Computed values

| crystal | space group | system | theory | remark | result | expt. |
|---|---|---|---|---|---|---|
| ferroelectric orthorhombic ZrO₂ | - | - | DFT (PBE) | - | lattice constant a 5.324 Å; lattice constant b 5.102 Å; lattice constant c 5.130 Å | a = 5.26, b = 5.068, c = 5.077 Å (diffraction, on the paper's own axes) |
| ScCu₂InO₄ | P-3m1 | Zr substituting for Sc, 1 out of 4 | DFT (PBEsol) | doubtful: it includes the strain energy of another functional's geometry | substitution energy 1.13 eV | - |
| TaTiNb₂O₈ | Pmmm | - | MACE-MPA-0 (machine-learned potential) | - | volume 11.9 Å³ per atom | - |
| BaSrTiSnO₆ | Pmmm | - | rSCAN | doubtful: it includes the strain energy of another functional's geometry | energy of mixing from Ba2TiSnO6 and Sr2TiSnO6 in the P4/mmm structure 3.520 meV/atom | - |